Compound	Symmetry	Case	Functional	Remark	Computed band gap [eV]	experimental value
MoBaSe4	I4_1/a, tetragonal	-	evGW@r2SCAN	-	2.0	-
antiperovskite InMn3N	-	-	HSE06	-	0.0	-
V2Sr2O7	C2/m, monoclinic	-	PBEsol	-	3.3	V2Sr2O7 (P-1): band gap 2.97 eV (powder, UV-visible absorption edge)
PtAg3	Pm-3m	+2% biaxial strain in the (111) plane	HSE12s	-	0.0	-
AlAu2Sr	R-3m, rhombohedral	-	LDA	-	0.0	-
half-Heusler PdTiGe	-	(110) plane strained biaxially by -1.5%	HSE06	-	0.9	-
B20 RuGe	P2_13, cubic	+2% uniaxial strain parallel to [111]	HSE06	doubtful	0.6	unstrained RuGe (B20 cubic, P213): band gap 0.15 eV (ceramic, electrical resistivity)
CaSr3K2Rb2Sb4	Fmm2, orthorhombic	-	PBEsol	-	1.2	-
Hg2MgTe3	Imm2, orthorhombic	-	OFR2	-	0.4	-
La2Ag2SiAl	P3m1, trigonal	-	HSE06	-	0.0	-
Al3B2As5	R3m	+2.4% biaxial strain in the (10-10) plane	MS0	-	0.9	-
Fe2PdPtNi4B4	Amm2	-	HSE06	-	0.0	-
CaMgTl2I6	Pm	-	HISS	-	3.8	-
Bi2STeF2	P3m1, trigonal	-	DD-RSH-CAM	-	2.1	-
BaAu2Ga	R-3m	-	HSE06	-	0.0	-
HgCd2S2Te	I-4m2, tetragonal	-	DD-PBE0	-	0.9	-
In4P3Sb	Pmm2, orthorhombic	-	HSE06	-	0.6	-
Zr2NbC	Cmcm, orthorhombic	-	HSEsol	-	0.0	-
Y2CBr2	R-3m	+1.2% shear strain between [11-20] and [0001]	LDA	-	0.8	-
Al2PSb	P3m1, trigonal	(0001) plane strained biaxially by +3%	SCAN0	-	1.6	-
SnZnAg2S2Te2	Fmm2, orthorhombic	-	PBEsol	-	0.0	-
Be2Hg2STe3	Pmm2	-1% biaxial strain in the (001) plane	vdW-DF2	-	0.0	-
geikielite (TiMgO3)	R-3, rhombohedral	(11-20) plane strained biaxially by +2%	HISS	-	5.9	unstrained TiMgO3 (geikielite, R-3): band gap 3.7 eV
GaSi5	P-6m2	on the lattice of GaAl5	r2SCAN+SOC	-	0.0	-
ZnNiRhCa2	Imm2, orthorhombic	at 3 gigapascals	v2-sregTM	-	0.0	-
HfTi	Pmma, orthorhombic	-	HSE06	-	0.0	-
SnGaSe3	P-31m, trigonal	+1.5% (0001) biaxial strain, out-of-plane dimension fixed	r2SCAN+rVV10	doubtful: the gap is so narrow that the bands may be crossed or inverted	0.1	-
Al2CaAs2	R-3m, rhombohedral	-	HSE06	-	0.8	-
Ni2LaCaSi4	Amm2, orthorhombic	(100) plane strained biaxially by +3%	LDA	-	0.0	-
RhSb	P213	-	HSE06	-	0.0	-
AgNiY2	Amm2, orthorhombic	-	HSE06	-	0.0	-
LaAcK2Se4	P2/m, monoclinic	-	HSE06	-	3.2	-